Fr5CuO2Se (P4/mmm); HSE06; calculated least direct gap: 1.55 eV; calculated band gap with spin-orbit coupling: 1.53 eV; calculated least direct gap with spin-orbit coupling: 1.56 eV
K3NpMo2O10 (P-1); r2SCAN+U; calculated least direct gap: 2.79 eV; calculated band gap with spin-orbit coupling: 2.60 eV
Rb2CoMnCl6 (R-3m); HSE06; calculated least direct gap: 4.13 eV
C10H18CuN6S2 (P-1); HSE06; calculated least direct gap: 2.22 eV
La2CoInO6 (P2_1/c); HSE06; calculated least direct gap: 3.81 eV; calculated band gap with spin-orbit coupling: 3.76 eV
GaIrSe3 (P2_1/m); HSE06; calculated least direct gap: 1.72 eV; calculated band gap with spin-orbit coupling: 1.53 eV; calculated least direct gap with spin-orbit coupling: 1.64 eV
CsRbMnCl4 (P21/m); HSE06; calculated least direct gap: 5.29 eV
Rb2K3NpO6 (C2/m); HSE06; calculated least direct gap: 3.35 eV; calculated band gap with spin-orbit coupling: 2.94 eV; calculated least direct gap with spin-orbit coupling: 2.95 eV
cesium orthoborate (Pbam); HSE06; calculated least direct gap: 4.03 eV; calculated band gap with spin-orbit coupling: 4.03 eV
RbSmP4O12 (C2/c); HSE06 (remark: 4f levels left out); calculated least direct gap: 7.43 eV
cubic Cu3B7O13I boracite; HSE06; calculated least direct gap: 2.51 eV
Na6ZnF8 (Fm-3m); HSE06; calculated least direct gap: 7.41 eV; calculated band gap with spin-orbit coupling: 7.41 eV
manganese thiogallate (P-42m); HSE06; calculated least direct gap: 2.69 eV [measured: MnGa2S4 (I-4): band gap 3.75 eV (single crystal, along c, spectroscopic ellipsometry)]
Ti3Pt4Sb4 (I-42m); HSE06; calculated least direct gap: 1.71 eV; calculated band gap with spin-orbit coupling: 1.36 eV; calculated least direct gap with spin-orbit coupling: 1.61 eV
Cs2HgBrCl3 (Immm); HSE06; calculated least direct gap: 3.55 eV; calculated band gap with spin-orbit coupling: 2.04 eV; calculated least direct gap with spin-orbit coupling: 3.44 eV
C14H24Si2 (C2/m); HSE06; calculated least direct gap: 5.68 eV; calculated band gap with spin-orbit coupling: 5.63 eV
RbBaTaSe4 (P2_1/m); r2SCAN+rVV10; calculated least direct gap: 2.41 eV; calculated band gap with spin-orbit coupling: 2.35 eV
C15H19NO3S (P-1); r2SCAN+rVV10; calculated least direct gap: 3.81 eV
Li2ScAlS4 (Imma); HSE06; calculated least direct gap: 2.75 eV; calculated band gap with spin-orbit coupling: 2.74 eV
Rb2K3OsO6 (C2/m); HSE06; calculated least direct gap: 1.48 eV
Rb2Ce(BO3)2 (R-3m); HSE06; calculated least direct gap: 3.12 eV; calculated band gap with spin-orbit coupling: 3.04 eV
HgVBr2 (P2/c); HSE06; calculated least direct gap: 2.96 eV; calculated band gap with spin-orbit coupling: 2.51 eV
YMg2PaS6 (R3); HSE06; calculated least direct gap: 3.24 eV; calculated band gap with spin-orbit coupling: 3.01 eV; calculated least direct gap with spin-orbit coupling: 3.04 eV
PbB12H12 (P31c); HSE06; calculated least direct gap: 5.13 eV; calculated band gap with spin-orbit coupling: 4.04 eV; calculated least direct gap with spin-orbit coupling: 4.19 eV
Fe3Cr2P6TeO24 (R3); HSE06; calculated least direct gap: 2.63 eV; calculated band gap with spin-orbit coupling: 1.43 eV
Cs3Hg2Cl2F5 (I4/mmm); HSE06; calculated least direct gap: 4.03 eV; calculated band gap with spin-orbit coupling: 2.95 eV; calculated least direct gap with spin-orbit coupling: 3.94 eV
HoSbBr6 (C2); HSE06 (remark: 4f levels left out); calculated least direct gap: 3.85 eV; calculated band gap with spin-orbit coupling: 3.53 eV; calculated least direct gap with spin-orbit coupling: 3.59 eV
ReClF3 (P-1); HSE06; calculated least direct gap: 2.56 eV; calculated band gap with spin-orbit coupling: 2.38 eV; calculated least direct gap with spin-orbit coupling: 2.40 eV
Sr2TaN3 (Cmc2_1); HSE06; calculated least direct gap: 3.48 eV; calculated band gap with spin-orbit coupling: 3.28 eV; calculated least direct gap with spin-orbit coupling: 3.47 eV
BaAgAuSiTe4 (C2); HSE06; calculated least direct gap: 0.43 eV; calculated band gap with spin-orbit coupling: 0.45 eV; calculated least direct gap with spin-orbit coupling: 0.45 eV
NaThCoH6 (F-43m); HSE06; calculated least direct gap: 2.15 eV; calculated band gap with spin-orbit coupling: 1.98 eV
CsCuPS4 (I4/mcm); r2SCAN+rVV10; calculated least direct gap: 0.84 eV